DFT results

[TASK] In3S4Zn (space group #166): computed bandgap = 2.01 eV
[HSE06] trimagnesium dinitride (Mg3N2) (space group #167): computed bandgap = 2.31 eV; vs expt.: Mg3N2 (Ia-3): band gap = 2.8 eV